Calculated properties

Crystal, Space group, System, measured, Method, Remark, Result
Mg2Hg2S2SeTe, Cm, -, -, r2SCAN, -, density 5.430 g/cm³; mean distance to the nearest neighbour 2.544 Å; lattice constant a 15.76 Å; lattice constant b 4.309 Å; lattice constant c 7.303 Å; β of the conventional cell 117.3 °
Hf2ZrTi3N6, C2/m, at 12 GPa, -, HSE06, -, volume 10 Å³ per atom
Nb2PtAl3, Cmmm, under biaxial strain of +2% in the (001) plane, -, BEEF-vdW, -, lowest optical phonon at the zone centre (negative if imaginary) 66.06 cm⁻¹
Cs2NaLiZn2O4, Cm, -, -, r2SCAN+rVV10, -, calculated band gap 2.6 eV
Mg3HgZn2Te6, P3m1, -, -, PET-OMat-S+D3(BJ) (machine-learned potential), -, volume 32 Å³ per atom
Pb2CdSn2S5, R-3m, under biaxial strain of -0.75% in the (0001) plane, -, r2SCAN+rVV10, -, "energy relative to the unstrained cell 0.787 meV/atom; mean in-plane stress, positive in tension -0.700 GPa"
WSn2S5Te, P3m1, -, -, r2SCAN+D3(BJ), -, volume 22 Å³ per atom
BaLa2SnO6, R3, -, -, r2SCAN, -, lattice constant a 6.101 Å; lattice constant c 15.73 Å; density 6.188 g/cm³; mean distance to the nearest neighbour 2.204 Å; shortest distance from O to its first shell of neighbours 2.092 Å; longest distance from O to its first shell of neighbours 2.535 Å
Y3GaSe2, Immm, -, -, PBEsol, -, volume 24 Å³ per atom
TeS2, C2, "+3.6% biaxial strain in the (100) plane, other dimensions held", -, PET-OMAD-S+D3(BJ) (machine-learned potential), doubtful: it relaxed to a cell whose proportions differ from the given one's by over 8%, "energy relative to the unstrained cell 18.99 meV/atom; mean in-plane stress, positive in tension 3.286 GPa"
Ta2Nb5, I4/mmm, -, -, PET-OMAD-S (machine-learned potential), -, volume 18 Å³ per atom
rocksaline MgMoN2, -, at 6 GPa, "MgMoN2 (P63/mmc) at ambient pressure: volume 9.68 Å³/atom (298 K, diffraction)", PET-OMAD-S (machine-learned potential), -, volume 9 Å³ per atom
zinc tungsten oxide (ZnWO4), I41/a, -, "ZnWO4 (P2/c): volume 11.07 Å³/atom (293 K, diffraction)", r2SCAN-L, -, volume 11 Å³ per atom
ordered In0.5Al0.5N, P3m1, +1.5% [0001] uniaxial strain, -, PBEsol, -, "hole mass (harmonic mean over directions) 0.368 m_e; energy relative to the unstrained cell 2.520 meV/atom; uniaxial stress, positive in tension 4.303 GPa"
TiRh2, Cmmm, -, -, PBEsol, doubtful, density 10.04 g/cm³
Ta2TiMo9, Immm, -, -, r2SCAN, -, density 11.04 g/cm³; mean distance to the nearest neighbour 2.720 Å; lattice constant a 4.475 Å; lattice constant b 8.990 Å; lattice constant c 9.518 Å; mean distance from Ti to its 14 nearest neighbours 2.924 Å